1. HgB2TiO6 in R-3, (0001) biaxial strain, ε = -0.75%: DFT-PBEsol out-of-plane strain normal to (0001) 1.083 %
2. CoNi2Si6 in Immm, +2% [010] uniaxial strain, lateral dimensions fixed: DFT-PBEsol DOS near EF (about ±0.2 eV) 0.158 states/eV per atom, strain energy 3.441 meV per atom, stress along the uniaxial loading direction (positive for tension) 4.316 GPa
3. tetragonal perovskite barium titanate, (110) biaxial strain, ε = +1.6%: PET-OMat-S+D3(BJ) (machine-learned potential) strain energy 5.142 meV per atom, average of the two in-plane principal stresses (tension taken as positive) 3.801 GPa
4. strontium selenogallate (SrGa2Se4) in Cccm, +2.4% biaxial (010) strain at constant perpendicular cell length: DFT-PBEsol harmonic average of the effective mass of holes over crystal directions 0.670 mₑ, strain energy 7.481 meV per atom, average of the two in-plane principal stresses (tension taken as positive) 1.931 GPa
5. delafossite AgTaN2 in R-3m: DFT-PBEsol me* 0.33 mₑ
6. α-Zn3P2 in P42/nmc, -1% uniaxial strain along [110]: DFT (LDA) computed smallest direct gap 0.154 eV [experimental value: unstrained Zn3P2 (tetragonal, P42/nmc): band gap = 1.5 eV (direct)]
7. normal spinel magnesium orthostannate: DFT-PBEsol computed energy gap 1.83 eV
8. Zn2SnGeO6 in R3: SevenNet-l3i5 (machine-learned potential) average volume per atom 11.1 Å3/atom
9. Cu6SnGe in Pmm2, +1.6% [010] uniaxial strain, lateral dimensions fixed: DFT-PBE DOS near EF (about ±0.2 eV) 0.268 states/eV per atom, strain energy 1.370 meV per atom, stress along the uniaxial loading direction (positive for tension) 2.098 GPa
10. HfNiGe in P4/nmm: MACE-MPA-0 (machine-learned potential) heat of formation -0.69 eV per atom
11. GeSi5 in Pmma, at a pressure of 1.5 GPa: GFN1-xTB (tight binding) computed smallest direct gap 0.517 eV
12. Ba3Al2Si2 in Immm: DFT-PBEsol first-shell Si bond distance (max.) 2.524 Å
13. CoNiBr4, sheet, +0.75% biaxial strain in its plane: DFT (LDA) net magnetic moment μ 0.79 Bohr magnetons per atom
14. monoclinic indium monoselenide: PBE+D3(BJ) lattice parameter along the a axis 11.85 Å, lattice constant b 4.128 Å, c-axis lattice parameter 4.504 Å, mass per unit volume 6.252 g/cc, mean nearest-neighbor separation 2.683 Å, cell angle beta (conventional cell) 110.8 deg [experimental value: InSe (phase not stated): density = 5.55 g/cm³]
15. AlTaO4 in P-4m2: GW (G₀W₀@PBE) computed energy gap 4.59 eV
16. I2O5 in P21/c: DFT (r2SCAN) me* 0.83 mₑ
17. rutile iridium oxide: DFT-PBEsol ρ × λ parallel to the c axis 15.48 10⁻¹⁶ Ω m²
18. niobium carbide (NbC) in P-6m2: DFT-PBE heat of formation -0.20 eV per atom [experimental value: NbC (cubic, Fm-3m): formation enthalpy = -0.729 eV/atom]
19. TiNbAl6 in C2/m: WC DOS near EF (about ±0.2 eV) 0.338 states/eV per atom
20. strontium titanate (SrTiO3) in Pm-3m, at a pressure of 20 GPa: DFT-PBE average volume per atom 11.1 Å3/atom [experimental value: SrTiO3 (Pm-3m) at ambient pressure: volume = 11.85 Å³/atom (diffraction)]
21. HfTi2VO8 in P2, +2% [010] uniaxial strain, lateral dimensions fixed: DFT (LDA) maximum spin magnetic moment on a single atom 0.803 μ_B, strain energy 4.203 meV per atom, stress along the uniaxial loading direction (positive for tension) 6.222 GPa
22. IrRhCo2 in Cm: WC net magnetic moment μ 0.60 Bohr magnetons per atom
23. Nb4MoN5 in R-3m, at a pressure of 10 GPa: PW91 (remark: doubtful) DOS near EF (about ±0.2 eV) 0.476 states/eV per atom
24. Ta3NbC2N2 in P3m1, uniaxially strained by +2% along [0001]: DFT-PBE average volume per atom 13.7 Å3/atom